With optPBE-vdW, we obtain for a thin film exposing the (110) face of WTiO4 (~7 Å thick ({100} of the parent tetragonal lattice)) a near-Fermi-level density of states (DOS, window half-width ≈ 0.2 eV) of 0.338 states/eV per atom. With r2SCAN, we obtain for HfB12 (Fm-3m) a lattice parameter a of 7.372 angstrom. Experiment gives it a = 7.377 Å. With r2SCAN, we obtain for ordered In0.5Ga0.5As0.5P0.5 (P1) an aggregate shear-wave velocity V_S of 2.467 km/s and a Debye temperature from elastic wave velocities of 279.4 K. With PBEsol, we obtain for VRuAg2 (P4/nmm) a lowest zone-center optical phonon frequency (negative if imaginary) of 60.03 cm^-1. Calculations on ordered Rb0.5K2.5P (11-20) (P3m1) (11.3 Å slab) with HISS yield an electron affinity (EA) of 1.88 eV. With HSE06, we obtain for the (10-10) surface of V4Au2CN (P-3m1) (7.6 Å film) (remark: doubtful: it includes the strain energy of another functional's geometry) an E_surf of 2.44 J/m2. Calculations on neutral antisite Sr on the Ba sublattice in ordered Ba0.5Sr0.5 (P63/mmc) (in the barium-rich limit, using a cell of 36 atoms) with HSE06 (remark: doubtful: it includes the strain energy of another functional's geometry) yield a formation energy of -0.03 eV. Calculations on Y4AgIn (110) (P4/mmm) (7.5 Å slab) with PBEsol yield an E_surf of 0.99 J/m2. With PET-OMAD-S (machine-learned potential), we obtain for Ca6HfSe5S3 (Fmm2) an atomic volume of 25.2 Å³ per atom. Calculations on a neutral vacant Mn site in ilmenite-type sodium manganese trichloride (30-site supercell) with PBEsol+DMFT yield a largest long-lived d-shell local moment in the paramagnetic state of 4.877 μB and a largest instantaneous d-shell magnetic moment of 4.889 μB. With PBEsol, we obtain for the (100) surface of Ga5NP4 (Imm2) (5.6 Å film) a computed E_g of 0.49 eV. Calculations on the (100) surface of AgPb2ClBr4 (C2/m) (11.9 Å film) with PBEsol yield a computed smallest valence-to-conduction band gap at the same k-point of 1.911 eV.